{"formula": "ZnBa2O3", "sg": "P-3m1", "xc": "SevenNet-l3i5 (machine-learned potential)", "lowest optical phonon at the zone centre (negative if imaginary) [cm⁻¹]": -89.69}
{"formula": "orthorhombic GeS", "sg": "Pnma", "xc": "r2SCAN+rVV10", "volume [Å³/atom]": 21, "expt.": "volume 20.54 Å³/atom (diffraction)"}
{"formula": "Hg3BeS4", "sg": "P-43m", "xc": "PET-MAD-S 1.6 (machine-learned potential)", "shear modulus (Hill average) [GPa]": 23.24, "Young's modulus (Hill average) [GPa]": 62.19, "elastic constant C11 [GPa]": 83.34, "elastic constant C12 [GPa]": 54.41, "elastic constant C44 [GPa]": 31.93, "Poisson's ratio (Hill average)": 0.338}
{"formula": "AuFeAs4", "sg": "P2/m", "xc": "BEEF-vdW", "volume [Å³/atom]": 19}
{"formula": "BAl5N5Sb", "sg": "P3m1", "xc": "rev-vdW-DF2", "density of states within about 0.4 eV of the Fermi level [states/eV per atom]": 0.144}
{"formula": "C4H4Cl2", "sg": "P-1", "case": "4.5 GPa", "xc": "r2SCAN+D3(BJ)", "mean electron mass [m_e]": 0.78}
{"formula": "AuInGeSe4", "sg": "I-4", "case": "on the lattice of AgInGeSe4", "xc": "r²SCAN", "mean electron mass [m_e]": 0.11}
{"formula": "WC-type ZrTe", "case": "ε = +3% along [1-100], all other strain components zero", "xc": "GGA-PBEsol", "remark": "doubtful: the average over energy may be far from the value at the Fermi level itself, and can even change the other way", "density of states within about 0.2 eV of the Fermi level [states/eV per atom]": 0.170}
{"formula": "Al3IrTa2", "sg": "P63/mmc", "case": "4 GPa", "xc": "GGA-PBEsol", "density of states within about 0.4 eV of the Fermi level [states/eV per atom]": 0.512}
{"formula": "CoV6Si7", "sg": "P4/mmm", "xc": "GGA-PBEsol", "energy of formation [eV/atom]": -0.4}
{"formula": "Ca2Ta2O7", "sg": "Fd-3m", "case": "+1.6% uniaxial strain along [111]", "xc": "GGA-PBEsol", "hole mass (harmonic mean over directions) [m_e]": 1.594, "energy relative to the unstrained cell [meV/atom]": 2.595, "uniaxial stress, positive in tension [GPa]": 4.278}
{"formula": "LuInO3", "sg": "R3c", "xc": "TASK", "mean electron mass [m_e]": 0.38}